Calculated properties

tetradymite (Bi2Te2S) (#166)
functional: rVV10
volume: 32.8 Å3/atom
measured: volume = 32.48 Å³/atom (diffraction)

YLaMg4 (#216), -4.5% biaxial strain parallel to (110), zero out-of-plane strain
functional: r²SCAN
mean nearest-neighbor separation: 3.107 angstrom
min. Mg–1NN distance: 2.927 angstrom
distance from Mg to its farthest first-shell neighbor: 3.070 angstrom

Si5C3 (#121), -1.5% [001] uniaxial strain
functional: SevenNet-l3i5 (machine-learned potential)
volume: 12.6 Å3/atom

AlAgSeS (#24)
functional: GGA-PBEsol
me*: 0.17 m0

Zr2HfSc (#65)
functional: r²SCAN
N(E) within ~0.2 eV of EF: 1.429 states/eV per atom
average Fermi velocity: 3.218 10⁵ m/s
unscreened plasma energy averaged over polarisation directions: 4.618 eV
ρ0λ averaged over transport directions: 8.657 10⁻¹⁶ Ω m²

BaLi2Se2 (#164)
functional: r2SCAN+rVV10
computed Eg^dir: 3.255 eV

MoNbSi4 (#12)
functional: SevenNet-l3i5 (machine-learned potential)
remark: without LO-TO splitting
maximum zone-center phonon frequency (no LO-TO splitting): 455 1/cm

W2Cr3Fe (Amm2), on the lattice of W2Cr3Mo
functional: AM05
N(E) within ~0.2 eV of EF: 1.009 states/eV per atom
spin polarisation near the Fermi level: 36.32 %
maximum atom-resolved spin moment: 1.899 μ_B

PbZrBa2O6 (#225)
functional: r²SCAN
volume: 15.3 Å3/atom

GeSn (#187), constrained to the SiSn lattice
functional: r²SCAN
mean nearest-neighbor separation: 2.517 angstrom
average nearest-neighbor distance at the 4-coordinate Ge site: 2.558 angstrom

BaCsAs (#129)
functional: GGA-PBEsol
remark: doubtful
⟨ε∞⟩: 6.559
directionally averaged long-wavelength refractive index: 2.561

Pt2SeS (#69), -2.25% [100] uniaxial strain
functional: HSE06
computed Eg^dir: 1.388 eV
E(ε) − E(0): 4.759 meV atom⁻¹
stress along the uniaxial loading direction (positive for tension): -3.350 GPa

SnFe5 (#164)
functional: optB88-vdW
volume: 12.9 Å3/atom

W2GeSi3 (#38)
functional: r2SCAN+rVV10
N(E) within ~0.2 eV of EF: 0.079 states/eV per atom

InAlN2 (R-3m), +0.8% biaxial strain in the (11-20) plane
functional: mTASK
computed Eg: 2.86 eV
measured: Al0.5In0.5N (alloy, wurtzite, P63mc): optical gap = 2.56 eV (film, sputtered on sapphire, degenerate n-type 10^20-10^21 cm-3, Burstein-Moss shifted)

Na2KSbS2Se2 (#42)
functional: r2SCAN+D3(BJ)-ATM
static dielectric constant: 8.7